Computed values

* NaNbO3 in R3c, -1.5% uniaxial strain along [0001]: optB86b-vdW calculated lowest direct band-gap energy E_dir 2.795 eV [experiment: unstrained NaNbO3 (Pbcm): smallest direct gap = 4.45 eV (295 K, spectroscopic ellipsometry)]
* Al2Te3 in R3, +3% shear strain between [1-100] and [0001]: HSE06@PBE calculated lowest direct band-gap energy E_dir 1.302 eV [experiment: unstrained Al2Te3 (hexagonal, P63mc): band gap = 2.3 eV]
* TiSiC2 in No. 156, -1% isotropic strain within the (0001) plane: DFT-LDA calculated lowest direct band-gap energy E_dir 1.271 eV
* CsBa2PI2 in No. 187: WC calculated lowest direct band-gap energy E_dir 1.345 eV